DFT results

We ran AM05 on the NaLuSe2 (11-20) surface (No. 166) (10.0 Å film) and found that its calculated smallest direct gap is 1.651 eV.

We ran HSE on the (010) surface of RbI3 (Pnma) (13.1 Å film) and found that its calculated smallest direct gap is 2.833 eV.

We ran LDA on a sheet of δ-GaSe (P63mc) (3 layers) and found that its calculated smallest direct gap is 1.203 eV. When GaSe (P63mc) is measured, the band gap is 2.3 eV (film, 3 layers, 77 K, scanning tunnelling spectroscopy).

We ran HSEsol on a two-dimensional (2D) nanosheet of ZrSnSe4 (No. 13) (2 layers) and found that its calculated smallest direct gap is 1.217 eV.

We ran HSE12 on the FrAgS (010) surface (No. 63) (13.7 Å film) and found that its calculated smallest direct gap is 2.499 eV.

When the (11-20) surface of InAl3Sb4 (R3m) (4.4 Å film) is calculated with HSE, the calculated smallest direct gap is 2.065 eV.

We ran HSE on SrCaNI (No. 166) and found that its calculated smallest direct gap is 3.179 eV.

When a two-dimensional (2D) nanosheet of PtTe2 (No. 12) (1 layer) is calculated with HSE06+D3(BJ), the calculated smallest direct gap is 1.534 eV. Experiment gives PtTe2 (layered 1T, P-3m1) a band gap of 0.5 eV (monolayer, scanning tunneling spectroscopy).

When a two-dimensional (2D) nanosheet of Ag2HfCl6 (No. 162) (2 layers) is calculated with HISS+SOC, the calculated smallest direct gap is 4.936 eV.

When the (110) surface of NaTl2AlF6 (Fm-3m) (5.9 Å film) is calculated with vdW-DF3-opt2, the calculated smallest direct gap is 4.178 eV.

We ran HSE on the TlCdSb (010) surface (No. 62) (4.9 Å film) and found that its calculated smallest direct gap is 0.885 eV.

We ran HSE12s on the K4MgCdSn2 (11-20) surface (No. 187) (13.0 Å film) (remark: doubtful: the gap is so narrow that the bands may be crossed or inverted) and found that its calculated smallest direct gap is 0.146 eV.

We ran HSE12 on the (010) facet of Rh2O3(II) (7.7 Å film) and found that its calculated smallest direct gap is 1.406 eV. Experimentally, bulk Rh2O3 (III, Pbca) has a band gap of 1.2 eV.

We ran HSE on the (100) surface of Ag2B2SSe3 (C2) (13.5 Å film) and found that its calculated smallest direct gap is 2.739 eV.

We ran rVV10 on a two-dimensional (2D) nanosheet of InSbS3 (No. 12) (1 layer) and found that its calculated smallest direct gap is 1.433 eV.

We ran HSE06+D3 on In2S2Se (No. 166) and found that its calculated smallest direct gap is 1.481 eV and its hole mass (harmonic mean over directions) is 0.858 m_e.

We ran r²SCAN on the MgCd3Se3Te (11-20) surface (No. 156) (4.4 Å film) and found that its calculated smallest direct gap is 2.748 eV.

We ran LAK on the Mo2RuTe4 (100) surface (No. 2) (13.8 Å film) and found that its calculated smallest direct gap is 0.344 eV.

When the K2AuAgO4 (010) surface (No. 38) (10.7 Å film) is calculated with HSE, the calculated smallest direct gap is 2.244 eV.

When LaPtSbO6 (No. 149) is calculated with r2SCAN+rVV10, the calculated smallest direct gap is 2.967 eV.

We ran r²SCAN on the CdGeTeO6 (11-20) surface (No. 149) (7.6 Å film) and found that its calculated smallest direct gap is 1.262 eV.

When the Ge6TeSe5 (010) surface (No. 8) (5.9 Å film) is calculated with rev-vdW-DF2, the calculated smallest direct gap is 1.144 eV.

When the CsAgTeCl6 (11-20) surface (No. 149) (6.9 Å film) is calculated with LDA, the calculated smallest direct gap is 1.964 eV.

We ran HSEsol on the Ca2CdO3 (10-10) surface (No. 164) (8.8 Å film) and found that its calculated smallest direct gap is 1.821 eV.

We ran HSEsol on the CdZn2S2Se (10-10) surface (No. 186) (6.8 Å film) and found that its calculated smallest direct gap is 2.736 eV.

When BeTlSbCl6 (No. 143) is calculated with r²SCAN, the calculated smallest direct gap is 4.125 eV.

When ordered Ge0.5Si0.5O2 (No. 65) is calculated with r²SCAN, the calculated smallest direct gap is 4.059 eV.

When the K2Pt (311) surface (No. 225) (11.3 Å film) is calculated with HISS, the calculated smallest direct gap is 1.703 eV.

When the Li2BaCaP2 (11-20) surface (No. 164) (6.6 Å film) is calculated with r²SCAN, the calculated smallest direct gap is 1.176 eV.

When the CdHg2S2Se (010) surface (No. 36) (10.9 Å film) is calculated with GGA-PBEsol, the calculated smallest direct gap is 0.684 eV.

When the RaSb2O6 (11-20) surface (No. 162) (8.0 Å film) is calculated with HSEsol, the calculated smallest direct gap is 3.903 eV.

We ran HSE on the Mg2CdHgSe4 (010) surface (No. 8) (6.4 Å film) and found that its calculated smallest direct gap is 2.643 eV.